Simulation summary

When YV2CoH6 (space group #38) is calculated with PET-OMat-S (machine-learned potential), the V/N is 8 Å³/atom.
When In3P2As (space group #156) ((0001) biaxial strain, ε = -0.5%) is calculated with DFT-PBEsol, the V/N is 26 Å³/atom.
We ran CHGNet 0.3.0 (machine-learned potential) on AlTaO4 (space group P-421m) and found that its V/N is 11 Å³/atom. Measurements on AlTaO4 (C2/m) find a volume of 11.73 Å³/atom (diffraction).
When pyrite-type MgTe2 (space group Pa-3) is calculated with MACE-MPA-0 (machine-learned potential), the V/N is 30 Å³/atom. Measurements on it find a volume of 28.89 Å³/atom (diffraction).
We ran DFT-PBE on Fe9Pt2Ni (space group #123) and found that its V/N is 13 Å³/atom.
We ran DFT-PBE on Cs2SiBrI5 (space group #107) and found that its V/N is 43 Å³/atom.
When Nb3TaO8 (space group C222) (+2% biaxial strain in the (100) plane) is calculated with DFT-PBEsol, the V/N is 12 Å³/atom.
When In6AlSb5As2 (space group #160) is calculated with PET-OMat-S (machine-learned potential), the V/N is 34 Å³/atom.
We ran PBE+D3(BJ) on chalcopyrite CuAlTe2 and found that its V/N is 27 Å³/atom.
We ran PET-OMat-S (machine-learned potential) on ordered PtGe0.5Si0.5 (space group #123) and found that its V/N is 16 Å³/atom.
When RuCoSi4 (space group #123) (under an applied pressure of 16 GPa) is calculated with DFT-PBEsol, the V/N is 13 Å³/atom.
When PbCdSSe (space group P4/mmm) is calculated with SevenNet-l3i5 (machine-learned potential), the V/N is 26 Å³/atom.
When CaCo6Ge3Si3 (space group #187) (under an applied pressure of 3 GPa) is calculated with MACE-MPA-0 (machine-learned potential), the V/N is 13 Å³/atom.
When GeBiSbS4 (space group #119) is calculated with MACE-MPA-0 (machine-learned potential), the V/N is 24 Å³/atom.
We ran PET-OMat-S (machine-learned potential) on TiWN2 (space group #25) and found that its V/N is 10 Å³/atom.
When ordered Mg0.25Zn0.5Hg0.25Se (space group #25) ((001) biaxial strain, ε = -0.5%) is calculated with MACE-MPA-0 (machine-learned potential), the V/N is 26 Å³/atom.